Computed values

## RbScIn$_{2}$Cl$_{6}$ (No. 146)
GGA-PBEsol results
remark: without LO-TO splitting
highest Γ-point phonon frequency: 272 cm-1

## NaCl-type gallium telluride, +4.5% shear strain between [001] and [110]
HSE06 results
remark: without LO-TO splitting
highest Γ-point phonon frequency: 81 cm-1
experiment: unstrained GaTe (monoclinic layered, C2/m): highest zone-centre phonon = 280 cm⁻¹ (300 K, Raman spectroscopy)

## YScCu$_{2}$Ge$_{2}$ (No. 156)
r²SCAN results
remark: without LO-TO splitting
highest Γ-point phonon frequency: 257 cm-1

## Zr$_{2}$Si (dizirconium silicide) (No. 140), +1.6% biaxial strain in the (001) plane
r²SCAN results
remark: without LO-TO splitting
highest Γ-point phonon frequency: 323 cm-1

## Ir$_{2}$Zn$_{3}$ (No. 164)
HSE06 results
remark: without LO-TO splitting
highest Γ-point phonon frequency: 258 cm-1

## Cu$_{2}$SiTe$_{3}$ (No. 44)
GGA-PBEsol results
remark: without LO-TO splitting
highest Γ-point phonon frequency: 344 cm-1

## WAlO$_{4}$ (No. 65), -3% uniaxial strain along [001]
r²SCAN results
remark: without LO-TO splitting
highest Γ-point phonon frequency: 899 cm-1

## ordered Al$_{0.8}$Ga$_{0.2}$As (No. 44)
GFN1-xTB (tight binding) results
remark: without LO-TO splitting
highest Γ-point phonon frequency: 352 cm-1

## AlS (aluminum monosulfide) (No. 194), at 6 GPa
LDA results
remark: without LO-TO splitting
highest Γ-point phonon frequency: 532 cm-1

## Sr$_{2}$Ca$_{2}$Cd$_{2}$P$_{2}$BiSb (No. 8)
HSE06 results
remark: without LO-TO splitting
highest Γ-point phonon frequency: 256 cm-1

## Rb$_{5}$CuSbAs (No. 160)
r²SCAN results
remark: without LO-TO splitting
highest Γ-point phonon frequency: 261 cm-1

## CaIn$_{2}$SnO$_{6}$ (No. 146), at 3 GPa
PET-OMat-S (machine-learned potential) results
remark: without LO-TO splitting
highest Γ-point phonon frequency: 589 cm-1